| crystal | space group | system | method | remark | result | measured |
|---|---|---|---|---|---|---|
| cubic indium phosphide | No. 216 | +1.5% uniaxial strain along [001] | PBEsol on HSE06 bands+SOC | - | isotropic average of the electron mobility at T = 300 K 3797 cm²/(V s); electron mobility μe in the loading direction at T = 300 K 3745 cm²/(V s); mean electron mobility transverse to the applied stress at 300 K 3823 cm²/(V s); μh (300 K, directional average) 210.3 cm²/(V s); μh along the stress axis at 300 K 181.1 cm²/(V s); average μh normal to the stress axis at 300 K 224.9 cm²/(V s) | unstrained InP (F-43m): electron mobility = 5400 cm²/(V s) (300 K, handbook's upper value for pure samples), hole mobility = 150 cm²/(V s) (295 K) |
| ordered Ge0.5Si0.5C | No. 115 | - | PBEsol on HSE06 bands+SOC | doubtful | isotropic average of the electron mobility at T = 300 K 1330 cm²/(V s); basal-plane electron mobility at 300 K 1001 cm²/(V s); mobility of electrons parallel to the c axis at T = 300 K 1987 cm²/(V s); μh (300 K, directional average) 376.8 cm²/(V s); basal-plane μp at 300 K 379.3 cm²/(V s); μh along c at 300 K 371.7 cm²/(V s) | - |
| InAlN2 | P3m1 | -1.6% biaxial strain in the (0001) plane | PBEsol on HSE06 bands+SOC | - | isotropic average of the electron mobility at T = 300 K 850.1 cm²/(V s); electron mobility at 300 K averaged over directions in the strained plane 769.1 cm²/(V s); μn (300 K, normal to strain plane) 1012 cm²/(V s); μh (300 K, directional average) 32.84 cm²/(V s); in-plane averaged hole mobility μh (strained plane, T = 300 K) 42.34 cm²/(V s); component of the hole mobility tensor normal to the strained plane at 300 K 13.83 cm²/(V s) | - |
| ordered Mg0.5Zn0.5O | No. 156 | -1.5% biaxial strain in the (0001) plane | PBEsol on HSE06 bands+SOC | - | isotropic average of the electron mobility at T = 300 K 182.2 cm²/(V s); electron mobility at 300 K averaged over directions in the strained plane 196.7 cm²/(V s); μn (300 K, normal to strain plane) 153.3 cm²/(V s) | - |
| wurtzite zinc oxide | - | at 4 GPa | PBEsol on HSE06 bands+SOC | - | isotropic average of the electron mobility at T = 300 K 284.8 cm²/(V s); basal-plane electron mobility at 300 K 309.3 cm²/(V s); mobility of electrons parallel to the c axis at T = 300 K 235.9 cm²/(V s) | ZnO (P63mc) at ambient pressure: electron mobility = 150 cm²/(V s) (in the basal plane), electron mobility = 167 cm²/(V s) (along c); ZnO (adamantine, P63mc) at ambient pressure: electron mobility = 200 cm²/(V s) (300 K, Hall mobility) |
| ordered AlP0.5Sb0.5 | No. 115 | - | PBEsol on HSE06 bands+SOC | - | isotropic average of the electron mobility at T = 300 K 672.1 cm²/(V s); basal-plane electron mobility at 300 K 600.0 cm²/(V s); mobility of electrons parallel to the c axis at T = 300 K 816.3 cm²/(V s); electron mobility μe in the loading direction at T = 300 K 600.0 cm²/(V s); mean electron mobility transverse to the applied stress at 300 K 708.2 cm²/(V s); μh (300 K, directional average) 650.1 cm²/(V s) | - |
| boron nitride (BN) | No. 216 | -3% uniaxial strain along [110] | PBEsol on HSE06 bands+SOC | - | isotropic average of the electron mobility at T = 300 K 1370 cm²/(V s); electron mobility μe in the loading direction at T = 300 K 1328 cm²/(V s); mean electron mobility transverse to the applied stress at 300 K 1391 cm²/(V s); μh (300 K, directional average) 757.7 cm²/(V s); μh along the stress axis at 300 K 1415 cm²/(V s); average μh normal to the stress axis at 300 K 429.1 cm²/(V s) | BN (cubic, F-43m): hole mobility = 500 cm²/(V s) (300 K, p-type, acceptor concentration 5e18 cm-3); unstrained BN (cubic, F-43m): electron mobility = 200 cm²/(V s) (300 K) |
| GaAlN2 | P3m1 | - | PBEsol on HSE06 bands+SOC | - | isotropic average of the electron mobility at T = 300 K 1057 cm²/(V s); basal-plane electron mobility at 300 K 1136 cm²/(V s); mobility of electrons parallel to the c axis at T = 300 K 899.5 cm²/(V s); electron mobility at 300 K averaged over directions in the strained plane 1136 cm²/(V s); μn (300 K, normal to strain plane) 899.5 cm²/(V s); μh (300 K, directional average) 40.39 cm²/(V s) | Al0.5Ga0.5N (alloy, P63mc): electron mobility = 74 cm²/(V s) (film, 4.4e+18 carriers per cm³, n-type, Si-In co-doped), electron mobility = 33.6 cm²/(V s) (film, doped, 1.4e+18 carriers per cm³, 295 K, Hall mobility, van der Pauw Hall effect); Al0.5Ga0.5N (alloy, wurtzite, P63mc): hole mobility = 2.7 cm²/(V s) (film, 2.2e+17 carriers per cm³, p-type, Mg-doped, on AlN/sapphire template) |
| cubic BAs | F-43m | +2.4% biaxial strain in the (110) plane | PBEsol on HSE06 bands+SOC | - | isotropic average of the electron mobility at T = 300 K 1489 cm²/(V s); electron mobility at 300 K averaged over directions in the strained plane 1619 cm²/(V s); μn (300 K, normal to strain plane) 1230 cm²/(V s); μh (300 K, directional average) 4274 cm²/(V s); in-plane averaged hole mobility μh (strained plane, T = 300 K) 2475 cm²/(V s); component of the hole mobility tensor normal to the strained plane at 300 K 7871 cm²/(V s) | - |
| rutile germanium dioxide | - | +3% biaxial strain in the (100) plane | PBEsol on HSE06 bands+SOC | - | isotropic average of the electron mobility at T = 300 K 476.6 cm²/(V s); electron mobility at 300 K averaged over directions in the strained plane 516.8 cm²/(V s); μn (300 K, normal to strain plane) 396.3 cm²/(V s) | - |
| Al1 In1 N3 Sc1 | No. 156 | +2% uniaxial strain along [0001] | PBEsol on HSE06 bands+SOC | - | isotropic average of the electron mobility at T = 300 K 181.7 cm²/(V s); electron mobility μe in the loading direction at T = 300 K 176.8 cm²/(V s); mean electron mobility transverse to the applied stress at 300 K 184.1 cm²/(V s); μh (300 K, directional average) 57.33 cm²/(V s); μh along the stress axis at 300 K 39.93 cm²/(V s); average μh normal to the stress axis at 300 K 66.02 cm²/(V s) | - |
| rock-salt strontium selenide | - | -1.6% uniaxial strain along [110] | PBEsol on HSE06 bands+SOC | - | isotropic average of the electron mobility at T = 300 K 55.21 cm²/(V s); electron mobility μe in the loading direction at T = 300 K 55.32 cm²/(V s); mean electron mobility transverse to the applied stress at 300 K 55.15 cm²/(V s) | - |